Simulation summary

compound & symmetry & case & method & remark & result & lab value \\
\hline
Ga6Te4SeS & Cm & sheet, 2 layers & HSE06+D3(BJ) & - & theoretical Eg (direct) 2.129 eV & - \\
ordered Mg₀.₆Hg₀.₄Se & I4̄m2 & - & HISS & - & theoretical Eg (direct) 1.753 eV; orientationally averaged effective hole mass (harmonic average) 0.458 m0 & - \\
BaTa2O6 & P-31m & - & HSE06 & - & theoretical Eg (direct) 6.117 eV & BaTa2O6 (tetragonal, P4/mbm): band gap 3.8 eV \\
Ca₂NH & R3̄m & (112̄0) slab, 7.1 Å thick film & HISS & - & theoretical Eg (direct) 2.160 eV & - \\
In₂S & P31m & (101̄0) slab, 17.1 Å thick film & r2SCAN & - & theoretical Eg (direct) 0.365 eV & - \\
Ag4TeO5 & I4/m & (001) surface, 3.9 Å film & PBEsol & - & theoretical Eg (direct) 0.489 eV & - \\
LaNbO4 & P2/c & (010) surface, 11.3 Å film & HSE06 & - & theoretical Eg (direct) 5.266 eV & bulk LaNbO4 (monoclinic fergusonite, C2/c): band gap 4.35 eV (powder, UV-vis diffuse reflectance) \\
BaZnTiSe₄ & P4/nbm & - & HSE06 & - & theoretical Eg (direct) 3.065 eV & - \\
InGa₂As₃ & C2 & - & SG4 & doubtful: the gap is so narrow that the bands may be crossed or inverted & theoretical Eg (direct) 0.046 eV & - \\
K₂CuIrH₆ & P3̄m1 & - & HSE06 & - & theoretical Eg (direct) 3.242 eV & - \\
BiVO4 & Pbcn & (010) surface, 11.9 Å film & HSE06 & - & theoretical Eg (direct) 4.018 eV & - \\
BeZnS₂ & - & (010) surface slab, approximately 7 Å thick, {110} in cubic notation, with tellurium replacing the outermost sulfur & vdW-DF3-opt2 & - & theoretical Eg (direct) 2.087 eV & - \\
Na₃ScBr₆ & P3̄1c & (0001) slab, 12.9 Å thick film & HSE06 & - & theoretical Eg (direct) 4.994 eV & - \\
Cs₂PoAt₆ & Fm3̄m & (111) slab, 6.9 Å thick film & HSE06 & - & theoretical Eg (direct) 2.157 eV & - \\
PtSe4 & P21/c & sheet, 1 layer & HSE06+D3(BJ) & doubtful & theoretical Eg (direct) 0.852 eV & - \\
ordered In₀.₈Ga₀.₂As₀.₄Sb₀.₆ & I4̄m2 & - & HSE06 & - & theoretical Eg (direct) 0.203 eV & - \\
ordered K₀.₅Li₀.₅Br & Cmcm & - & HSE06 & - & theoretical Eg (direct) 5.562 eV & - \\
Cs2YbCl4 & I4/mmm & (100) surface, 5.3 Å film & HSE06 & doubtful & theoretical Eg (direct) 2.800 eV & - \\
Te & P2₁2₁2₁ & (010) slab, 4.2 Å thick film & HISS+SOC & - & theoretical Eg (direct) 1.549 eV & bulk Te (hexagonal, P3121): band gap 0.33 eV \\
PbS & P2₁/m & - & EV93 & - & theoretical Eg (direct) 0.961 eV & PbS (rocksalt, Fm-3m): smallest direct gap 0.41 eV (300 K, direct) \\
CdSn₅Se₆ & C2/m & (010) slab, 18.8 Å thick film & r2SCAN & - & theoretical Eg (direct) 0.187 eV & - \\
Pb₄SnSSe₄ & I4/m & (100) slab, 19.1 Å thick film & LDA & - & theoretical Eg (direct) 0.665 eV & - \\
HgP₂ & P4₃2₁2 & - & HISS & - & theoretical Eg (direct) 2.285 eV; orientationally averaged effective hole mass (harmonic average) 0.512 m0 & - \\
Sc2Se3 & P21/m & (010) surface, 5.7 Å film & HSE03 & - & theoretical Eg (direct) 1.872 eV & bulk Sc2Se3 (Fddd): band gap 2.13 eV \\